Simulation summary

| Formula | Space group | System | Method | Remark | Work function [eV] | measured |
|---|---|---|---|---|---|---|
| W2MoSi6 | Fmmm | (110) surface, 3.9 Å film | PBEsol | - | 4.99 | - |
| WC-type zirconium monosulfide | - | (11-20) face, film thickness 6.9 Å | PW91 | - | 3.03 | - |
| Cu5Zn2 | R-3m, no. 166 | (11-20) face, film thickness 5.3 Å | PBE | - | 4.32 | - |
| Au6Cu | R-3m, no. 166 | (11-20) face, film thickness 5.8 Å | PBEsol | - | 4.91 | - |
| CoNi2Pd2 | I4mm, no. 107 | (110) face, film thickness 7.4 Å | PBE | - | 4.63 | - |
| Ni3AgZn4 | Cmmm | (010) surface, 12.0 Å film | PBEsol | - | 4.53 | - |
| Cu2PS2Sc | I4/mmm, no. 139 | (100) face, film thickness 7.3 Å | PBE | - | 5.79 | - |
| Cu2Te2Tl | I4/mmm, no. 139 | (101) face, film thickness 3.9 Å | r²SCAN | - | 5.10 | - |
| carbon (C) | R-3m, no. 166 | 2D sheet, thickness of 5 layers | PBE+D2 | - | 4.29 | C (graphene, P63/mmc): work function = 4.6 eV (monolayer) |
| WMo | - | (100) film, about 8 Å thick, with Nb for the outermost Mo | PBE | - | 3.93 | - |
| CrSi2-type tantalum digermanide | - | (0001) face, film thickness 4.5 Å | PBE | - | 4.45 | - |
| MnP-type platinum monogermanide | - | (010) face, film thickness 9.2 Å | r²SCAN | - | 4.95 | - |
| CoCu | P-3m1, no. 164 | (10-10) face, film thickness 8.6 Å | PBE | - | 4.13 | - |
| MoW2 | - | film with its surfaces parallel to the (001) planes, approx. thickness 14 Å, Ta instead of the outermost W | PBEsol | - | 4.18 | - |
| PdRh | P4/mmm, no. 123 | (110) face, film thickness 5.8 Å | PBE | - | 4.98 | - |
| SnP3 | R-3m | (10-11) surface, 16.3 Å film | PBE+D3 | - | 4.38 | - |
| epsilon-FeSi | P213 | (001) surface, 6.6 Å film | r²SCAN | - | 4.36 | - |
| ordered W0.5Mo0.5Si2 | Cmmm, no. 65 | (010) face, film thickness 15.6 Å | BLYP | - | 4.12 | - |
| B20 manganese silicide | - | (001) face, film thickness 8.9 Å | PBE | - | 4.25 | - |
| HfMoN2 | P-6m2, no. 187 | (11-20) face, film thickness 4.5 Å | PBEsol | - | 3.76 | - |
| ordered RuSbTe0.5S0.5 | P21, no. 4 | (100) face, film thickness 11.9 Å | revPBE | doubtful | 4.51 | - |
| Ta2Mo2AsP3 | Cm | (010) surface, 8.3 Å film | rev-vdW-DF2 | - | 4.88 | - |
| AlCu | Pmmn, no. 59 | (001) face, film thickness 20.7 Å | PBE | - | 4.13 | - |
| GaMnNi2 | I4/mmm, no. 139 | (100) face, film thickness 5.7 Å | PBE | - | 4.39 | - |
| C3Nb4Ta2 | C2/m, no. 12 | (110) face, film thickness 9.2 Å | r²SCAN | - | 3.24 | - |
| beta-tin-type indium monoantimonide | - | (100) face, film thickness 8.7 Å | LDA | - | 4.60 | InSb (zinc blende, F-43m): work function = 4.77 eV |
| AsCaMn2P | P3m1, no. 156 | (11-20) face, film thickness 3.7 Å | r²SCAN | - | 3.51 | - |
| GeSb2S2Te2 | - | Sn substituting for Sb (site 1 of 2) in a sheet, 12.5% Sn | PBEsol | doubtful | 4.90 | - |
| TiTaSi4 | F222 | (110) surface, 6.2 Å film | r²SCAN | - | 4.22 | - |
| Au2Sc | I4/mmm, no. 139 | (100) face, film thickness 7.0 Å | PBE | - | 3.48 | - |
| CrNbSe4 | Pmn21, no. 31 | 2D sheet, 1-layer | WC | - | 5.16 | - |
| α-hafnium metal | - | (10-10) face, film thickness 21.9 Å | PBEsol | - | 3.99 | Hf (hcp, P63/mmc): work function = 3.9 eV (photoemission) |